Computed values

Compound	Space group	Case	measured	Method	Volume [Å³/atom]
Eu2Rh5B4	Fmmm, no. 69	-	volume = 13.91 Å³/atom (diffraction)	PBE+U	14.3
beta-gallium sesquioxide	-	+1.5% biaxial strain in the (001) plane	unstrained Ga2O3 (C2/m): volume = 10.44 Å³/atom (273 K, diffraction)	MACE-MPA-0+D3(BJ) (machine-learned potential)	11.0
zirconium orthogermanate (ZrGeO4)	Pmn2_1, no. 31	+1.5% biaxial strain in the (100) plane	unstrained ZrGeO4 (I41/a): volume = 10.41 Å³/atom (diffraction)	MS2	11.4
TaInS2	P-6m2, no. 187	-	-	PET-OMAD-S (machine-learned potential)	20.1
Ga4AlAs2Sb3	R3m	-	-	DFT-PBEsol	26.4
In5P2AsN2	Cm, no. 8	-	-	PET-OMAD-S (machine-learned potential)	21.4
Zn4InScO7	P63/mmc	+3% biaxial strain in the (0001) plane	-	DFT (r2SCAN)	12.8
Mn2GaO4 spinel	Fd-3m, no. 227	-	-	PBE+U	11.4
Hg4Cr2As3I3	Pm, no. 6	spins alternating (010) planes	-	DFT-PBEsol	29.1
CuZnO2	P-4m2, no. 115	+1% biaxial strain in the (001) plane	-	PET-OMat-S (machine-learned potential)	12.0
CdB4Ge	Pmmm, no. 47	-	-	DFT-PBE	10.9
In3Te2S	I4/mmm, no. 139	at 3 GPa	-	DFT-PBEsol	25.6